- SnGe (space group R-3m, rhombohedral): PBEsol total DOS at the Fermi energy 0.182 states/eV per atom
- bismuth(III) sulfide (Bi2S3), two-dimensional crystal, uniaxially strained by +3% along a shortest lattice vector: PBE+D3 (remark: doubtful) harmonic mean of the directional hole effective masses 0.866 m_0
- HfZrO4 (space group R-3m): PBEsol volume 10.7 A^3/atom
- ZrTa5C6 (space group C2/m): LAK (remark: doubtful: it includes the strain energy of another functional's geometry) E_f -0.73 eV atom⁻¹
- TiSn2S6, two-dimensional crystal, biaxial in-plane strain ε = -1.5%: LDA strain energy 5.120 meV atom⁻¹, average in-plane stress (tensile positive) -1.484 N/m
- AlTaN2O (space group C2/m): PBEsol a 7.599 angstrom, unit cell dimension b 7.892 angstrom, c-axis length 5.050 angstrom, calculated density 7.111 g/cm3, average nearest-neighbor distance 1.911 angstrom, β (conventional cell) 129.0 degrees
- titanium diselenide (TiSe2), two-dimensional crystal: PBE N(E) within ~0.2 eV of EF 0.278 states/eV per atom
- WMo (space group R-3m): PBEsol N(E) within ~0.2 eV of EF 0.756 states/eV per atom, average vF 6.874 10⁵ m/s, ΔE relative to the CsCl-type structure 412.7 meV atom⁻¹
- SiGe7 (space group P-43m, cubic): HSE03 computed minimum direct band gap 0.719 eV
- Sr3Si2P4 (space group C2/c, monoclinic): PBEsol (remark: without LO-TO splitting) highest-frequency Γ mode without LO–TO splitting 492 1/cm
- α-silicon nitride, -3% (0001) biaxial strain: HSE06 computed VBM–CBM gap 6.63 eV; vs experiment: unstrained Si3N4 (P31c): optical gap 5.6 eV (powder, diffuse reflectance edge)
- thallium gallium telluride (TlGaTe2), two-dimensional crystal: PBEsol (remark: doubtful) IP 4.74 eV
- Au2In6Bi (space group P-3m1): SevenNet-0 (machine-learned potential) E_f -0.16 eV atom⁻¹
- W2Sn2SSe7 (space group P3m1): PBE+D3(BJ) volume 21.8 A^3/atom
- PbZrBr6, two-dimensional crystal, biaxial in-plane strain ε = -3%: PBEsol strain energy 5.500 meV atom⁻¹, average in-plane stress (tensile positive) -0.538 N/m
- AuLi2AsS4 (space group P-42m, tetragonal): LDA (remark: without LO-TO splitting) highest-frequency Γ mode without LO–TO splitting 424 1/cm
- HfZr2V2N5 (space group R-3m, rhombohedral): PBEsol E_f -1.61 eV atom⁻¹
- H2Sb2HfO6 (space group P-3m1): PBE (remark: doubtful: it includes the strain energy of another functional's geometry) E_f -1.24 eV atom⁻¹
- Ru2Si (space group Pnma, orthorhombic): PBE (remark: doubtful: it includes the strain energy of another functional's geometry) E_f -0.34 eV atom⁻¹
- WMo3S3Te5 (space group Cm, monoclinic), shear strain of +2.4% between the [010] and [001] directions: optB88-vdW me* 0.65 m_0
- Nb3AlC2 (space group P63/mmc, hexagonal), +1% (0001) biaxial strain: r²SCAN+D3(BJ) N(E) within ~0.4 eV of EF 0.296 states/eV per atom
- Hf3TiN4 (space group R-3m), +3% biaxial strain in the (0001) plane, other dimensions held: PBEsol N(E) within ~0.2 eV of EF 0.338 states/eV per atom, strain energy 36.85 meV atom⁻¹, average in-plane normal stress (+ tensile, − compressive) 17.18 GPa
- GeSi5C5Sn (space group R3), -2% biaxial strain in the (0001) plane: PBE (remark: without LO-TO splitting) highest-frequency Γ mode without LO–TO splitting 818 1/cm
- B2 osmium monosilicide, shear strain of +4.5% between the [110] and [001] directions: PBEsol shear stress τ 4.303 GPa